With DFT (r2SCAN), we obtain for trigonal Mn6CN2 (P-31m) (at 15 GPa) (remark: doubtful) an orbital moment of the most magnetic element of 0.017 μB.
With HSE12s, we obtain for L12 Pt3Sn (Pm-3m) a volume of 16.1 Å³/atom. When it is measured, the volume is 16.00 Å³/atom (diffraction).
Calculations on trigonal ordered HfS1.5Te0.5 (P3m1) (on the lattice of Pt2S3Te) with rVV10 yield a density of states within about 0.2 eV of the Fermi level of 0.195 states/eV per atom, a shear modulus (Hill average) of 42.53 GPa, a Young's modulus (Hill average) of 112.5 GPa, an elastic constant C11 of 153.3 GPa, an elastic constant C12 of 57.11 GPa and an elastic constant C13 of 95.59 GPa.
Calculations on orthorhombic VPdSi (Pnma) with HSE03 yield a calculated band gap of 0.00 eV.
Calculations on orthorhombic MnCu2B4 (Immm) with r2SCAN+rVV10 (remark: doubtful) yield a volume of 8.5 Å³/atom.
With hybrid DFT (HSE06), we obtain for AlB2-type chromium diboride a density of states within about 0.2 eV of the Fermi level of 0.160 states/eV per atom, a spin polarisation near the Fermi level of 9.07 % and a largest spin moment on one atom of 2.517 μB. When CrB2 (P6/mmm) is measured, the ordered moment is 0.5 μB (hexagonal C32 (AlB2-type), single crystal, for Cr, neutron scattering).
Calculations on monoclinic ordered Ta0.5Nb0.5S2 (P2/m) with HSE06+D3(BJ) (remark: doubtful: it includes the strain energy of another functional's geometry) yield a formation energy of -1.19 eV/atom.
Calculations on rhombohedral ordered Rb2.5Li0.5Sb0.5As0.5 (R3m) with hybrid DFT (HSE06) yield a calculated smallest direct gap of 1.143 eV and a hole mass (harmonic mean over directions) of 1.279 m_e.
Calculations on orthorhombic Ca3Mg (Cmcm) with DFT (r2SCAN) yield a density of 1.567 g/cm³, a mean distance to the nearest neighbour of 3.430 Å, a lattice constant a of 4.047 Å, a lattice constant b of 14.06 Å, a lattice constant c of 10.76 Å and a mean distance from the Mg site to its 8 nearest neighbours of 3.459 Å.
Calculations on tetragonal SrBi4O6Br2 (I4/mmm) with HSE06+D3(BJ) yield a formation energy of -1.50 eV/atom.
With DFT (r2SCAN), we obtain for Ti3NiGe2Si2 (Pmm2) a volume of 14.8 Å³/atom.
With PET-MAD-S 1.6 (machine-learned potential), we obtain for hexagonal Y3InN2 (P63/mmc) an elastic constant C44 of 64.40 GPa, a Poisson's ratio (Hill average) of 0.236, a longitudinal speed of sound in a polycrystal of 5.763 km/s, a transverse speed of sound in a polycrystal of 3.389 km/s and an elastic Debye temperature of 420.3 K.